Computed values

According to r2SCAN+SOC, As2In4NP (space group P3m1) has a volume per atom of 24.3 Å³ per atom.
According to DFT-r2SCAN, ordered Ba0.25Ca0.75S (space group Cmmm) has a volume per atom of 25.6 Å³ per atom.
At the DFT-PBEsol level, hexagonal Ga2S3 (space group P61) (+1% biaxial strain in the (0001) plane) shows a volume per atom of 21.7 Å³ per atom. Experiment gives unstrained Ga2S3 (Cc) a volume of 21.34 Å³/atom (294 K, diffraction).
According to SevenNet-l3i5 (machine-learned potential), InNSc2Y (space group P4/mmm) has a volume per atom of 19.8 Å³ per atom.
According to DFT-HSE06, ordered Ge0.25Si0.75 (space group Cmme) has a volume per atom of 21.9 Å³ per atom.
According to DFT-r2SCAN, GeNiPtSi (space group Pmm2) has a volume per atom of 13.9 Å³ per atom.
At the HSEsol level, MgHg3S3Te (space group Pmn21) shows a volume per atom of 26.4 Å³ per atom.
At the r2SCAN+D3(BJ)-ATM level, CdCu2S2SiTe2 (space group C2) (+1% uniaxial strain along [001]) shows a volume per atom of 23.0 Å³ per atom.
At the DFT-r2SCAN level, Ga4NPSb2 (space group Amm2) shows a volume per atom of 21.6 Å³ per atom.
According to DFT-PBEsol, tetragonal O3SrTi has a volume per atom of 11.8 Å³ per atom. Experimentally, it has a volume of 11.84 Å³/atom (diffraction).
According to vdW-DF3-opt2, Nb2SSeTi2 (space group Imma) has a volume per atom of 17.5 Å³ per atom.
According to HSE12s, BiInNa2S4 (space group P2/m) has a volume per atom of 22.4 Å³ per atom.
According to DFT-PBEsol, HgScAu2Si2 (space group P-6m2) has a volume per atom of 17.9 Å³ per atom.
According to PET-OMat-S (machine-learned potential), CaSb2 (space group P21/m) has a volume per atom of 29.1 Å³ per atom.
At the DFT-PBEsol level, CrB3 (space group R-3m) shows a volume per atom of 7.8 Å³ per atom.
At the AM05 level, ordered AgTe0.5S0.5 (space group Cmc21) shows a volume per atom of 23.7 Å³ per atom.
At the DFT-PBEsol level, GeN4Sc2Zn (space group I-4) (+1.6% biaxial strain in the (110) plane) shows a volume per atom of 12.9 Å³ per atom.
According to revTPSS, BIN2Sr2 (space group R-3m) has a volume per atom of 23.5 Å³ per atom. In experiments on BIN2Sr2 (P21/m), the volume is 23.97 Å³/atom (diffraction).
According to rSCAN, ZrCoNiZn (space group F-43m) has a volume per atom of 13.6 Å³ per atom.
According to DFT (LDA), ordered GaP0.6As0.4 (space group R3m) has a volume per atom of 20.7 Å³ per atom.
According to PET-MAD-S 1.6 (machine-learned potential), In5N3P2 (space group R3m) has a volume per atom of 19.2 Å³ per atom.
At the MACE-MPA-0 (machine-learned potential) level, As2Co2Zr (space group I4/mmm) shows a volume per atom of 14.9 Å³ per atom.
At the SevenNet-0 (machine-learned potential) level, Ag8Ge (space group I4/mmm) shows a volume per atom of 18.1 Å³ per atom.
According to PET-OMat-S (machine-learned potential), CoMoRu4 (space group R3) (-0.8% biaxial strain in the (0001) plane) has a volume per atom of 13.4 Å³ per atom.